At the MACE-MPA-0+D3(BJ) (machine-learned potential) level, B-Ta2O5 [C2/c] shows a volume of 12.1 Å³/atom. In the lab, Ta2O5 (Pmmm) shows a volume of 12.73 Å³/atom (diffraction).
At the LDA level, L12 TiCo3 [Pm-3m, #221] shows a density of states within about 0.2 eV of the Fermi level of 1.350 states/eV per atom, a mean Fermi velocity of 2.428 10⁵ m/s and a largest spin moment on one atom of 0.000 μB.
At the BEEF-vdW level, Ti3Br2Cl4 [P3m1, #156] shows a volume of 22.2 Å³/atom.
According to PET-OMat-S (machine-learned potential), MgRu4Ga3 [R-3m, #166] has a shear modulus (Hill average) of 69.59 GPa, a Young's modulus (Hill average) of 183.5 GPa, an elastic constant C11 of 280.7 GPa, an elastic constant C12 of 130.9 GPa, an elastic constant C13 of 96.22 GPa and an elastic constant C33 of 307.7 GPa.
According to PET-OMat-S (machine-learned potential), SnPb2STe2 [C2/c, #15] has a shear modulus (Hill average) of 20.72 GPa, a Young's modulus (Hill average) of 53.59 GPa, a highest zone-centre vibration of the computed cell of 165.1 cm⁻¹, an energy relative to the Imm2 order of 0.934 meV/atom, a Poisson's ratio (Hill average) of 0.293 and a longitudinal speed of sound in a polycrystal of 3.150 km/s.
At the HSE06 level, NaLiMoO4 [I-4, #82] (remark: doubtful) shows a hole mass (harmonic mean over directions) of 7.073 m_e.
At the SevenNet-l3i5 (machine-learned potential) level, Hf4C3 [R-3m, #166] shows a shear modulus (Hill average) of 112.2 GPa, a Young's modulus (Hill average) of 285.4 GPa, an elastic constant C11 of 396.9 GPa, an elastic constant C12 of 123.2 GPa, an elastic constant C13 of 123.2 GPa and an elastic constant C33 of 348.4 GPa.
At the MACE-MPA-0+D3(BJ) (machine-learned potential) level, C2H6Hg2O6S2 [C2/c, #15] (at p = 6 GPa) (remark: without LO-TO splitting) shows a highest zone-center phonon of 3134 cm-1.
At the EAM (force field) level, WCo5 [Cmmm, #65] ((001) in-plane biaxial strain of -1.2%) (remark: doubtful: it relaxed to a cell whose proportions differ from the given one's by over 8%) shows an energy relative to the unstrained cell of 1.921 meV/atom and a mean in-plane stress, positive in tension of -2.296 GPa.
According to MGGAC, Li3TaO4 [I-43m, #217] has a median energy of the optical transitions of 10.27 eV.
At the PBEsol level, Fe4B3 [C2/c, #15] shows a density of states within about 0.4 eV of the Fermi level of 0.684 states/eV per atom, a spin polarisation near the Fermi level of -31.00 % and a largest spin moment on one atom of 1.712 μB.
According to HSE06+D3, CdBi2S4 [R-3m, #166] (uniaxial [1-100] strain of -1.5%) has a theoretical band gap of 1.70 eV.
According to LDA, Cd2SeTe [P3m1] has an elastic constant C44 of 12.54 GPa, a Poisson's ratio (Hill average) of 0.363, a longitudinal speed of sound in a polycrystal of 3.434 km/s, a transverse speed of sound in a polycrystal of 1.592 km/s and an elastic Debye temperature of 170.9 K.
According to MS-PBEl, HfO2 [Pbcn, #60] (uniaxial [001] strain of +0.75%) has a volume of 12.3 Å³/atom. As measured, unstrained HfO2 (P21/c) has a volume of 11.53 Å³/atom (diffraction).
According to HSE06, Ta2Cd [I4/mmm, #139] has a theoretical band gap of 0.00 eV.
According to PBEsol, semseyite (Pb9Sb8S21) has a volume of 24.9 Å³/atom. In experiments on it, the volume is 25.10 Å³/atom (diffraction).